DFT results

Formula, Space group, System, Functional, Remark, Result, measured
monoclinic CaSr2B2Se6, C2/m, -, GGA-PBEsol, -, effective mass of electrons 0.86 m0, -
orthorhombic Cu6AgNi, Pmm2, -, PBEsol+DMFT, -, largest screened d-shell local moment in the paramagnetic phase 0.170 Bohr magnetons; max. instantaneous d moment 0.979 Bohr magnetons; quasiparticle mass enhancement 1/Z 1.300, -
orthorhombic Ir3Mn, Cmcm, -, HSE, -, "near-Fermi-level density of states (DOS, window half-width ≈ 0.4 eV) 0.631 states/eV per atom; maximum site-projected spin moment 3.815 Bohr magnetons", -
4H-ZnS, P63mc, -3% uniaxial strain along [1-100], PET-MAD-S 1.6 (machine-learned potential), -, E(ε) − E(0) 5.120 meV per atom; uniaxial normal stress (compression negative) -2.752 GPa, -
rhombohedral Mg2Cd5Te7, R3m, -2.4% uniaxial strain along [0001], GGA-PBEsol, -, calculated minimum direct band gap 0.909 eV, -
monoclinic CdCuF5, C2/m, -, r²SCAN, -, "near-Fermi-level density of states (DOS, window half-width ≈ 0.2 eV) 0.183 states/eV per atom; spin polarization near E_F 29.09 %; maximum site-projected spin moment 1.117 Bohr magnetons", -
hcp Co, -, -2.4% uniaxial strain along [1-100], PBEsol+SOC, -, magnetic moment per atom 1.55 μ_B/atom, "unstrained Co (hexagonal, P63/mmc): saturation moment per atom = 1.715 μB (near 0 K)"
tetragonal FeRb2F5, P4/mmm, -3% uniaxial strain along [001], GGA-PBEsol, -, V/N 18.7 Å³ per atom, unstrained FeRb2F5 (Pnma): volume = 16.48 Å³/atom (diffraction)
cubic Ga4Mn, Im-3m, -1% biaxial strain in the (110) plane, MVS, not the ground state, "near-Fermi-level density of states (DOS, window half-width ≈ 0.2 eV) 0.358 states/eV per atom; spin polarization near E_F 69.23 %; maximum site-projected spin moment 1.065 Bohr magnetons", "Ga4Mn (Im-3m): ordered moment = 0.8 μB (for Mn, at 1.5 K, by neutron powder diffraction, on a polycrystal)"
monoclinic As7PS12, Pm, on the lattice of Sb7PS12, GW (G₀W₀@PBEsol), -, calculated VBM–CBM gap 1.32 eV, -
GaAl3As2P2, Pm, -1.5% uniaxial strain along [010], GGA-PBEsol, -, E(ε) − E(0) 1.813 meV per atom; uniaxial normal stress (compression negative) -1.805 GPa, -
CaAs4, P21/c, -, PET-OMAD-S+D3(BJ) (machine-learned potential), -, enthalpy of formation -0.34 eV/atom, -
orthorhombic Ru2W3Ta3, Immm, -, HSE, -, calculated VBM–CBM gap 0.00 eV, -
B19 PtTi, -, +4.5% uniaxial strain along [010], r²SCAN, -, "near-Fermi-level density of states (DOS, window half-width ≈ 0.2 eV) 1.018 states/eV per atom; ⟨v_F⟩ 2.839 10⁵ m/s; E(ε) − E(0) 26.56 meV per atom; uniaxial normal stress (compression negative) 10.78 GPa", -
cubic Tl3Pu, Pm-3m, -, HSE, -, "near-Fermi-level density of states (DOS, window half-width ≈ 0.4 eV) 1.014 states/eV per atom; maximum site-projected spin moment 5.408 Bohr magnetons", -
VWMoPd, P4mm, P4mm order with 43% unlike pairs, PET-OMat-S (machine-learned potential), -, V/N 15.2 Å³ per atom, -
rhombohedral Al3VZr2, R-3m, spins alternating (10-11) planes, GGA-PBEsol, -, calculated VBM–CBM gap 0.00 eV, -
hexagonal PbPdLa, P-6m2, -, r²SCAN, doubtful, "near-Fermi-level density of states (DOS, window half-width ≈ 0.2 eV) 0.359 states/eV per atom; ⟨v_F⟩ 5.742 10⁵ m/s", -
rhombohedral LaInS2, R-3m, -, RPA@r2SCAN, -, enthalpy of formation -0.91 eV/atom, -
tetragonal BaLi2SiO4, I-42m, -1% biaxial strain in the (100) plane, HSE, -, calculated minimum direct band gap 6.551 eV; median photon energy hν for optical transitions 12.74 eV, -
trigonal Al5PtAgRh, P3m1, -, SCAN, doubtful: it includes the strain energy of another functional's geometry, enthalpy of formation -0.70 eV/atom, -
tetragonal GaMnHf, I4mm, -, MACE-MPA-0 (machine-learned potential), doubtful: it relaxed to a cell whose proportions differ from the given one's by over 8%, V/N 16.3 Å³ per atom, -
tetragonal Al4Cr, I4/m, spins ferromagnetic, r²SCAN, doubtful: it relaxed to a cell whose proportions differ from the given one's by over 8%, V/N 14.9 Å³ per atom, -
rhombohedral La2CF2, R-3m, -, TASK, doubtful, reciprocal of the direction-averaged inverse hole effective mass 2.241 m0, -
orthorhombic Ag2AsOF5, Imm2, -, DD-RSH-CAM, -, reflectivity R(λ = 589 nm) 2.905 %; 589 nm refractive index 1.411; 589 nm extinction coefficient 0.000; 193 nm refractive index 1.512; 193 nm extinction coefficient 0.002, -
CdSnSTe, I-4m2, -, PET-OMat-S (machine-learned potential), -, lowest optical phonon frequency at Γ (imaginary shown as negative) -95.29 cm⁻¹, -
monoclinic MgGe2Sn2O5, Cm, -, AM05, doubtful: the cell's symmetry or starting geometry may have kept it from a lower structure, effective mass of electrons 0.48 m0, -
hcp Mg, P63/mmc, -, DFT-LDA, -, ⟨v_F⟩ 10.49 10⁵ m/s, -
monoclinic Mo2ZrO8, C2/m, +0.8% uniaxial strain along [001], r2SCAN+D3(BJ), -, reciprocal of the direction-averaged inverse hole effective mass 2.261 m0; E(ε) − E(0) -0.036 meV per atom; uniaxial normal stress (compression negative) 0.136 GPa, -
tetragonal Au2Nb3, I4/mmm, -, r²SCAN, -, a-axis length 3.400 Å; c-axis lattice parameter 15.28 Å; mass density 12.64 g/cm³; mean NN distance 2.843 Å; minimum first-shell coordination distance d_min of Au 2.841 Å; longest center-to-vertex distance in the Au coordination polyhedron 3.400 Å, "a = 3.38, c = 15.18 Å (diffraction)"
trigonal Al6Se5S, P3m1, -, HSE06+D3, -, effective mass of electrons 0.50 m0, -
tetragonal Cu3Al2Co2, I4mm, -, r²SCAN, -, enthalpy of formation -0.17 eV/atom, -